{"compound": "(102) D0a Cu3Al surface", "method": "r2SCAN meta-GGA", "specific surface energy [J/m²]": 1.6}
{"compound": "orthorhombic K2C2O4 (potassium ethanedioate)", "space_group": "Pbam", "method": "GW (G₀W₀@r²SCAN)", "calculated bandgap [eV]": 6.7}
{"compound": "cubic indium monophosphide", "space_group": "F-43m", "method": "an optimally tuned hybrid (PBE-based)", "tuned short-range exact-exchange mixing parameter [%]": 21.8, "WF spread Ω for the orbital used to tune the hybrid [Å²]": 3.82}
{"compound": "half-Heusler LiMgSb", "space_group": "F-43m", "method": "r2SCAN meta-GGA", "atomic volume [Å^3/atom]": 24}
{"compound": "monoclinic Pb3TiO5 (lead titanium oxide)", "space_group": "P21", "method": "r²SCAN+rVV10", "calculated density [g/cm³]": 8.02, "energy above the convex hull of competing phases [meV atom⁻¹]": 47, "cohesive energy (E_coh) [eV/atom]": 5.13}
{"compound": "tetragonal intermetallic MgGa", "space_group": "I41/a", "method": "DFT (PBEsol)", "calculated density [g/cm³]": 4.12, "energy above the convex hull of competing phases [meV atom⁻¹]": -20, "electronic density of states at the Fermi level N(EF) [per eV per atom]": 0.34}
{"compound": "monoclinic Br1 I2 Sc1", "space_group": "C2/m", "method": "diffusion Monte Carlo on cohesion (with LDA's fixed nodes)", "diffusion Monte Carlo cohesive energy [eV/atom]": 3.55}
{"compound": "orthorhombic TaVO5 (tantalum vanadium oxide)", "space_group": "Pnma", "system": "(011)-oriented surface", "method": "r2SCAN meta-GGA", "specific surface energy [J/m²]": 0.7}
{"compound": "tetragonal Ba5Y8Mn4O21 (barium yttrium manganese oxide)", "space_group": "I4/m", "system": "(321)-oriented surface", "method": "r2SCAN meta-GGA", "specific surface energy [J/m²]": 1.2}
{"compound": "cubic SiF4 (silicon(IV) fluoride)", "space_group": "F-43m", "method": "r2SCAN meta-GGA", "atomic volume [Å^3/atom]": 28, "experiment": "SiF4 (I-43m): volume 15.83 Å³/atom (diffraction)"}
{"compound": "Mg3WN4", "space_group": "Pmn21", "method": "r2SCAN meta-GGA", "calculated density [g/cm³]": 5.05, "energy above the convex hull of competing phases [meV atom⁻¹]": -153, "cohesive energy (E_coh) [eV/atom]": 5.11}
{"compound": "orthorhombic Ba2La2Co4O11 (barium lanthanum cobalt oxide)", "space_group": "Pmmm", "method": "r²SCAN+U", "K0 [GPa]": 139}